Simulation summary

| Compound | Symmetry | System | Functional | Remark | Result | observed |
|---|---|---|---|---|---|---|
| IrAsTe | P2_13 | - | DFT-LDA | - | theoretical largest Eg near the Fermi energy 0.933 eV; theoretical energy of the lowest unoccupied state relative to the highest occupied state 0.933 eV | - |
| B1 CdSe | - | - | HISS | - | theoretical largest Eg near the Fermi energy 0.664 eV; theoretical energy of the lowest unoccupied state relative to the highest occupied state 0.664 eV | CdSe (phase not stated): band gap 1.73 eV (bulk macrocrystals) |
| AlInSc4N6 | P2/m | - | mBJ | - | theoretical largest Eg near the Fermi energy 1.722 eV; theoretical energy of the lowest unoccupied state relative to the highest occupied state 1.722 eV | - |
| GaPSe3Te | P1 | - | PBEsol+D3 | - | theoretical largest Eg near the Fermi energy 0.934 eV; theoretical energy of the lowest unoccupied state relative to the highest occupied state 0.934 eV | - |
| NbTaO5 | C2 | F_O (site 1 of 6), 1 in 30 | HSE06 hybrid DFT | - | theoretical largest Eg near the Fermi energy 3.260 eV; theoretical energy of the lowest unoccupied state relative to the highest occupied state 1.127 eV; cell spin magnetic moment 1 Bohr magnetons; largest local spin magnetic moment μ_spin 0.429 Bohr magnetons | - |
| Al4Ga3PAs6 | Cm | - | HSE06 hybrid DFT | - | theoretical largest Eg near the Fermi energy 2.120 eV; theoretical energy of the lowest unoccupied state relative to the highest occupied state 2.120 eV | - |
| Sn2Ge3SiN8 | Imm2 | - | r2SCAN meta-GGA | - | theoretical largest Eg near the Fermi energy 1.428 eV; theoretical energy of the lowest unoccupied state relative to the highest occupied state 1.428 eV | - |
| CdNiF6 | R-3 | Zn_Cd, 1 in 4 | HSE06 hybrid DFT | - | theoretical largest Eg near the Fermi energy 3.303 eV; theoretical energy of the lowest unoccupied state relative to the highest occupied state 3.303 eV | - |
| Mg3BN3 | P4/mmm | Si_N (6-fold site), 1 in 24 | mBJ | doubtful: the moment doesn't fit the electron count, so bands are partly filled on this k-mesh | theoretical largest Eg near the Fermi energy 0.504 eV; theoretical energy of the lowest unoccupied state relative to the highest occupied state 0.000 eV | - |
| In8Te2Se3S3 | Pm | - | DD-r²SCANH | - | theoretical largest Eg near the Fermi energy 1.596 eV; theoretical energy of the lowest unoccupied state relative to the highest occupied state 1.596 eV | - |
| NiAs-type BaO | - | Lu_Ba, 1 in 18 | HSE06+SOC | doubtful: the k-mesh, or the interpolation on it, may be too coarse | theoretical largest Eg near the Fermi energy 3.474 eV | undoped BaO (Fm-3m): band gap 4.2 eV (single crystal) |
| BeSrAsH | P4/nmm | - | HSE06 hybrid DFT | - | theoretical largest Eg near the Fermi energy 1.718 eV; theoretical energy of the lowest unoccupied state relative to the highest occupied state 1.718 eV | - |
| Cd3MgSe4 | P-43m | - | r²SCAN-L | - | theoretical largest Eg near the Fermi energy 1.384 eV; theoretical energy of the lowest unoccupied state relative to the highest occupied state 1.384 eV | - |
| HgLi2Br4 | P-42m | In_Hg, 1 in 4 | DD-r²SCANH | - | theoretical largest Eg near the Fermi energy 2.522 eV; theoretical energy of the lowest unoccupied state relative to the highest occupied state 1.742 eV; cell spin magnetic moment 1 Bohr magnetons; largest local spin magnetic moment μ_spin 0.339 Bohr magnetons | - |
| Ruddlesden–Popper Ti2Sr3O7 | I4/mmm | Si_Ti, 1 in 8 | r²SCAN+D3(BJ)-ATM | - | theoretical largest Eg near the Fermi energy 2.281 eV; theoretical energy of the lowest unoccupied state relative to the highest occupied state 2.281 eV | undoped Ti2Sr3O7 (I4/mmm): band gap 3.44 eV (powder, 295 K, diffuse reflectance) |
| LiH2AsOF6 | Imma | - | HSE06 hybrid DFT | - | theoretical largest Eg near the Fermi energy 7.277 eV; theoretical energy of the lowest unoccupied state relative to the highest occupied state 7.277 eV | - |